r²SCAN run on Cs4Sn2Br3Cl9 (Amm2, orthorhombic) finished: enthalpy of formation = -1.71 eV atom⁻¹
r²SCAN run on BaHgZn4 (P6/mmm, hexagonal), spin polarization neglected finished: calculated band gap E_g = 0.00 eV
r²SCAN run on monoclinic As2Te3, carriers: holes, per-atom: 0.1 finished: r2SCAN superconducting transition temperature at a doping of 0.1 holes per atom = 2.9 K, r2SCAN superconducting transition temperature from anisotropic theory with 0.1 holes per atom = 3.0 K, EPC constant λ at a p-type doping level of 0.1 holes/atom (r2SCAN) = 0.76, logarithmic average frequency of the Eliashberg function α²F(ω) from r2SCAN with 0.1 doped holes per atom = 6.3 meV
rev-vdW-DF2 run on NH4MgF3 (P-4m2, tetragonal) finished: enthalpy of formation = -1.83 eV atom⁻¹
r2SCAN+U run on Na2BiNi2V3O12 (I41/acd), (101) surface (remark: may be polar) finished: E_surf = 1.01 J m-2
r2SCAN+rVV10 run on ZnGeAs2 (P-42c, tetragonal), (103) surface finished: E_surf = 0.90 J m-2
r²SCAN run on Mn2Ge (P4/nmm, tetragonal) finished: enthalpy of formation = -0.18 eV atom⁻¹
r²SCAN run on Mo5Ge3 (I4/mcm, tetragonal) finished: net magnetization = 0.00 μ_B/atom
HSE06, on the structure from r2SCAN+U run on triclinic CuWO4 finished: high-frequency dielectric constant = 4.87 [experimental value: electronic permittivity = 4.5 (along c, fit to index dispersion from interference fringes)]
r²SCAN run on MgNb2N3 (P6322, hexagonal) finished: enthalpy of formation = -1.38 eV atom⁻¹
r2SCAN+rVV10 run on NaCaTmS3 (C2/m), temperature: 300 finished: largest eigenvalue of κ_lat (r2SCAN, phonon BTE, T = 300 K) = 4.57 W/mK, isotopically pure average lattice thermal conductivity at 300 K (r2SCAN, BTE) = 4.10 W/mK, four-phonon scattering fraction for heat-carrying modes at 300 K from the Boltzmann transport equation with r2SCAN = 7.2 %, phonon MFP at 50% of cumulative κ_L at 300 K from the Boltzmann transport equation with r2SCAN = 50.4 nm, phononic thermal conductivity κ_ph parallel to the crystallographic a axis at 300 K from the BTE at the r2SCAN level = 4.53 W/mK, BTE-calculated b-direction phonon thermal conductivity κ_ph at 300 K in r2SCAN = 4.34 W/mK
GGA-PBEsol run on ScTiOs2 (Fm-3m), (210) surface finished: E_surf = 2.88 J m-2
r²SCAN run on Ca3Be3Te2O12 (Ia-3d) finished: net magnetization = 0.00 μ_B/atom
r²SCAN run on TaCoZn2 (Fm-3m, cubic) finished: net magnetization = 0.00 μ_B/atom
r2SCANh run on garnet-type La3Sc2Ga3O12 (remark: without LO-TO splitting) finished: maximum zone-center phonon frequency (no LO-TO splitting) = 714 cm⁻¹
r2SCAN+U run on CrRhMoO6 (P42nm, tetragonal) finished: atomic volume = 10.5 Å^3/atom
GGA-PBEsol run on NaSc2Te4 (P2/m) finished: lowest principal resistivity ρ_min at 300 K (phonon scattering only) = 35.31 micro-ohm cm, resistivity anisotropy ρ_max/ρ_min = 258.60, phonon-limited electrical resistivity at 77 K from the Ziman formula = 11.33 micro-ohm cm, temperature coefficient of the phonon-limited resistivity at 300 K = 0.348 % per K, τ_Drude(300 K) = 12.9 fs, unscreened plasma energy ħω_p calculated with the PBEsol functional = 2.61 eV
r2SCAN, for one domain at 0 K run on Sc6Ti2O13 (Amm2, orthorhombic) finished: absolute c-axis piezoelectric strain coefficient d_33 = 0.5 pC/N
r2SCAN+U run on Mg8Ni3Mn2O13 (Cm, monoclinic) (remark: the magnetic order is undecided) finished: site magnetic moment (max.) = 4.18 μ_B, volume magnetization μ_0M = 0.09 T, energy gain of the FM state over the most stable alternative spin configuration = -34 meV per magnetic atom
phonons alone in r2SCAN, at 300 K run on Pd3B2 (R-3c, rhombohedral), spin-orbit: if heavy finished: ρ_ph(300 K) from r2SCAN with any SOC correction = 16.49 micro-ohm cm, electron λ_mfp (300 K, r2SCAN, any SOC correction applied) = 12.6 nm
r2SCAN+U run on Ag3Ga3W2O12 (Ia-3d, cubic) finished: net magnetization = 0.00 μ_B/atom
r2SCAN+rVV10 run on Nb5Sn2Te2 (C2/m) finished: net magnetization = 0.00 μ_B/atom
r²SCAN run on Li2YScGe2 (P-4m2, tetragonal) finished: enthalpy of formation = -0.48 eV atom⁻¹
r²SCAN run on Mg3TaO2N2 (P4/mmm, tetragonal) finished: atomic volume = 9.9 Å^3/atom
r²SCAN run on Ba3SrCa3 (R3) finished: site magnetic moment (max.) = 0.08 μ_B, volume magnetization μ_0M = 0.00 T, spin polarization ratio at the Fermi energy (absolute value) = 0.00 %, energy gain of the FM state over the most stable alternative spin configuration = -43 meV per magnetic atom
HSE06+D3 run on Tl2S (P63/mmc) finished: enthalpy of formation = -0.32 eV atom⁻¹ [experimental value: Tl2S (anti-CdI2 type): formation enthalpy = -97 kJ/mol]
r²SCAN run on ZrTiC2 (R-3m) finished: volumetric mass density = 5.83 g/cm^3, formation energy with respect to competing phases = 64 meV atom⁻¹, E_coh = 7.33 eV atom⁻¹, density of states at the Fermi level = 0.13 per eV per atom
HSE run on Gd2Ta2O5N2 (I4122, tetragonal) finished: calculated band gap E_g = 3.93 eV
r²SCAN run on HfNb3Zn (P4mm) finished: net magnetization = 0.00 μ_B/atom
r²SCAN run on Cs4Hg3ZnIn2Al2Te12 (C2/c, monoclinic) finished: volumetric mass density = 5.28 g/cm^3, formation energy with respect to competing phases = 2 meV atom⁻¹, E_coh = 2.62 eV atom⁻¹
r2SCAN+rVV10 run on AgAlSnSe4 (I-4, tetragonal) finished: compression modulus = 35 GPa
PBE0 run on ilmenite-type LiTaO3 (R-3) finished: calculated minimum direct band gap = 6.96 eV, calculated band-gap energy (incl. SOC) = 6.92 eV, volumetric mass density = 6.97 g/cm^3, formation energy with respect to competing phases = 48 meV atom⁻¹ [experimental value: LiTaO3 (R3c): smallest direct gap = 4.9 eV (298 K), band gap = 4.7 eV; LiTaO3 (trigonal, R3c): density = 7.45 g/cm³ (single crystal, 298 K)]